Calculated properties

Q: What does LAK give for K6 O1 Te2 in Fm-3m?
A: The calculated electronic band gap is 1.66 eV.

Q: What does r2SCAN meta-GGA give for orthorhombic LaGaO3 in Pnma?
A: The static dielectric constant ε0 is 27.0.
Experimentally, it has a static permittivity of 27 (by microwave measurement, on a polycrystal).

Q: What does HSE06 hybrid DFT give for Ta3MoSi2 in Fmm2?
A: The DOS within ~0.2 eV of EF is 0.568 states/eV per atom.

Q: What does DFT-LDA give for Ba3 O1 S2 in P-3m1 (+2.4% strain along the [1-100] axis, no transverse cell relaxation)?
A: The total energy per atom referenced to zero strain is 3.482 meV atom⁻¹ and the stress along the uniaxial loading direction (positive for tension) is 1.820 GPa.

Task: estimate the vdW-DF-cx result for CsMnSe2 in I-4m2.
Answer: net spin moment 1.00 μ_B/atom

Task: estimate the rev-vdW-DF2 result for Hf3 Se5 Te1 in R3.
Answer: calculated electronic band gap 0.28 eV

Q: What does DFT (PBEsol) give for Ba2 Ca1 O3 in C2/c (remark: without LO-TO splitting)?
A: The top zone-centre optical mode is 552 1/cm.

Q: What does r2SCAN meta-GGA give for Br3 Cl1 F4 Rb2 Sc2 in I4mm ((001) biaxial strain, ε = -3%) (remark: without LO-TO splitting)?
A: The top zone-centre optical mode is 659 1/cm.